Simulation summary

| Crystal | Space group | Case | Functional | Remark | Result | expt. |
|---|---|---|---|---|---|---|
| Rb3Zr2I6Br | C2/c, #15 | - | r2SCAN+rVV10 | - | cell volume per atom 39 Å³/atom | - |
| Cr3Te2Se2 | C2/m | - | DFT-r2SCAN | - | E_f -0.6 eV atom⁻¹ | - |
| RaAg2GeS4 | P3121, #152 | - | r2SCAN+rVV10 | - | cell volume per atom 25 Å³/atom | - |
| La15AgCu16O48 | R32, #155 | - | r2SCAN+U | - | magnetic moment 0.0 μB/atom | - |
| ScNbFeAl3 | R-3m | - | DFT-r2SCAN | - | modulus of elasticity in shear 94 GPa; E-modulus 226 GPa | - |
| CuCdAlS3 | Cm, #8 | - | DFT-r2SCAN | - | minimum site-exchange energy of two unlike atoms 0.28 eV | - |
| CeThO4 | P-3m1, #164 | - | DFT-HSE06 | - | calculated minimum vertical gap between the valence and conduction bands 3.29 eV | - |
| LiScHf3Te4Se4 | P3m1, #156 | interstitial Cu atom (Cu_i) | r2SCAN+rVV10 | in a cell of 13 atoms | relaxation volume Ω_rel of an interstitial copper atom 7.5 Å³ | - |
| Sc2TaSn2N2 | P-6m2, #187 | - | DFT-r2SCAN | - | calculated density 7.99 g/cm³; energy relative to competing phases 186 meV per atom; cohesion energy 5.68 eV atom⁻¹; D(EF) 0.52 per eV per atom | - |
| CsInO2 | R-3m, #166 | - | the study of doping limits (r2SCAN, against HSE06's band edges) | - | p-type Fermi-level pinning energy above the valence-band maximum 1.01 eV; upper limit of the Fermi level under n-type doping, measured down from the CBM 1.04 eV | - |
| Ga2AlN3 | Cmc21, #36 | - | DFT-HSE06 | - | calculated minimum vertical gap between the valence and conduction bands 3.94 eV | Ga2AlN3 (alloy, P63mc): band gap 4.09 eV (film, photoluminescence peak) |
| OsGe | P213, #198 | - | DFT-r2SCAN | - | cell volume per atom 15 Å³/atom | - |